Al2CaSe4 (space group #66); hybrid DFT (HSE06); calculated min. direct gap: 3.987 eV
ordered Ga0.5Al0.25In0.25As0.75Sb0.25 (space group #8), under biaxial strain of +2% in the (100) plane; GW (G₀W₀@HSE06); calculated min. direct gap: 0.861 eV
wolframite-type MgMoO4 (space group P2/c), at 6 GPa; BLYP; calculated min. direct gap: 2.316 eV; vs experiment: MgMoO4 (C2/m) at ambient pressure: band gap = 4.97 eV (single crystal, optical absorption edge)
RbS2Sc (space group #194), at the lattice parameters of CsScS2; DFT (r2SCAN); calculated min. direct gap: 2.726 eV
As4In2SnZn (space group #121); r2SCAN50; calculated min. direct gap: 2.529 eV
AlTe (space group #166), initial symmetry C2/m; mTASK; calculated min. direct gap: 3.488 eV
Ag3Se2TaTe2 (space group #35); WC; calculated min. direct gap: 1.771 eV
InSbSe3 (space group #36), ε_[100] = -3%, uniaxial; PBEsol+D3(BJ); calculated min. direct gap: 1.085 eV; vs experiment: unstrained InSbSe3 (Pnma): band gap = 0.92 eV (optical measurement)